Simulation summary

Calculations on Hf₅N₆Sc [#12] with DFT (r2SCAN) yield a density of 12.26 g/cm³, an energy above competing phases of 14 meV/atom, a cohesive energy of 7.35 eV/atom and a states at Fermi level of 0.28 per eV per atom.

With hybrid DFT (HSE06), we obtain for Cd₁₅NiO₁₆ [#229] an energy of formation of -1.04 eV/atom.

With DFT (r2SCAN), we obtain for Yb2O3 [Ia-3] a shear modulus of 69 GPa and a Young's modulus of 180 GPa. Measurements on Yb2O3 (Ia-3) find a shear modulus of 76 GPa (cubic) and a Young's modulus of 199 GPa (polycrystal, compiled measured moduli).

With DFT-LDA, we obtain for NNb₃ (100) [#62] a work function of 3.95 eV.

Calculations on BaO₃Zn₂ [#36] with r²SCAN+rVV10 yield an energy of formation of -2.09 eV/atom.

Calculations on AlC₃₆Ga₁₁N₁₂Si₃₆ [#8] with hybrid DFT (HSE06) yield a calculated band gap with spin-orbit coupling of 3.59 eV.

Calculations on CrLa₈O₃₂V₇ [#1] with hybrid DFT (HSE06) (remark: the magnetic order is undecided) yield a net moment of 0.02 μB/atom.

With Boltzmann equation in r²SCAN, we obtain for CrB-type AlHf [#63] (temperature: 300) a mean width of the phonons, as a share of their frequency, at 300 K by the Boltzmann equation in r2SCAN of 0.80 % and a share of the lattice thermal conductivity that is tunnelling between modes at 300 K by the Boltzmann equation in r2SCAN of 0.00 %.

Calculations on potassium metatitanate [#63] with r²SCAN+rVV10 yield a density of 3.09 g/cm³, an energy above competing phases of -61 meV/atom and a cohesive energy of 5.25 eV/atom. Measurements on it find a density of 3.1 g/cm³ (orthorhombic, 298 K).

With r²SCAN+D4, we obtain for Nb2SiTe4 [P-1] an energy of formation of -0.57 eV/atom.

Calculations on the (110) surface of SnSi23 [Pm-3n] with DFT (r2SCAN) (remark: perhaps lowered by a distortion) yield a surface energy of 1.03 J/m2.

With DFT (r2SCAN), we obtain for Ca₂TeZn₂ [#187] (treated as non-magnetic) a density of 4.22 g/cm³, a cohesive energy of 2.70 eV/atom and a states at Fermi level of 0.626 per eV per atom.

With HSE06+D3, we obtain for Cu₂GeHgS₃Te [#8] a net moment of 0.00 μB/atom.

With r²SCAN+rVV10, we obtain for Ag₃F₇Mn [#127] a density of 6.03 g/cm³, an energy above competing phases of 38 meV/atom and a cohesive energy of 3.62 eV/atom.

Calculations on aluminum tantalate [#12] with hybrid DFT (HSE06) yield a net moment of 0.00 μB/atom.

With r²SCAN+U ΔSCF, scaled to measurement, we obtain for KLuZnSe3 [Cmcm] an estimated energy of Ce³⁺'s lowest 4f-5d absorption of 2.77 eV.

Calculations on L12 Pt₃Y with DFT (r2SCAN) yield an energy of formation of -1.06 eV/atom. Experimentally, Pt3Y (Pm-3m) has a formation enthalpy of -348 kJ/mol (give or take 0.021, by direct synthesis calorimetry).

Calculations on perovskite CMgNi₃ (100) (slab: large) with RPBE yield an adsorption energy of H by RPBE of -0.46 eV.

With r²SCAN+rVV10, we obtain for Nb₈PtSe₂₀ [#12] an exfoliation energy of 21.88 meV/Å².

With DFT (r2SCAN), we obtain for Cs2Ga2Sb2O7 [P-3m1] a shear modulus of 20 GPa and a Young's modulus of 53 GPa.

Calculations on the (0001) surface of Sc5Ge3 [P63/mcm] with DFT (r2SCAN) yield a work function of 2.63 eV.

Calculations on RuSc₂Tl [#123] with DFT (r2SCAN) yield a volume of 19.7 Å³/atom.

With r²SCAN+rVV10, we obtain for paralstonite Ba₀.₅Ca₀.₅CO₃ a density of 3.77 g/cm³, an energy above competing phases of 2 meV/atom and a cohesive energy of 6.18 eV/atom. As measured, it has a density of 3.75 g/cm³ (paralstonite).

Calculations on CsDyCdSe3 [Cmcm] with hybrid DFT (HSE06) (remark: 4f moments left out) yield a net moment of 0.00 μB/atom.

With r²SCAN+rVV10, we obtain for tricadmium silicate [#129] a bulk modulus of 145 GPa.

With r²SCAN+U, we obtain for the (100) surface of V3O7 [C2/c] (on: anion) an adsorption energy of CH3 on an anion of 0.18 eV.

With G0W0 with spin-orbit coupling, we obtain for InSbSe [Pnma] a calculated band gap of 1.36 eV.

Calculations on HgZn3S4 [Pmn21] with G0W0@r²SCAN (with r²SCAN's spin-orbit coupling added) yield a calculated least direct gap by G0W0 with spin-orbit coupling of 2.65 eV and a calculated excess of the least direct gap over the band gap by G0W0 with spin-orbit coupling of 0.00 eV.

Calculations on Ho₄Ni₃Zn (001) [#25] with the study of adsorption in the RPA (on RPBE's orbitals and structures) yield an energy of CO on one atom less that at its best other site, in the RPA of 0.23 eV.

Calculations on GaAlN2 [P3m1] with HSE06+D3 yield a calculated band gap of 4.43 eV.

With the study of doping limits (r²SCAN+rVV10, against HSE06's band edges), we obtain for BeTe₄Zn₃ [#215] a n-type doping limit below the conduction-band bottom of 1.06 eV and a p-type doping limit above the valence-band top of -0.69 eV.

Calculations on CsCu₃Lu₂Se₅ (130) [#63] with DFT (r2SCAN) yield a surface energy of 0.33 J/m2.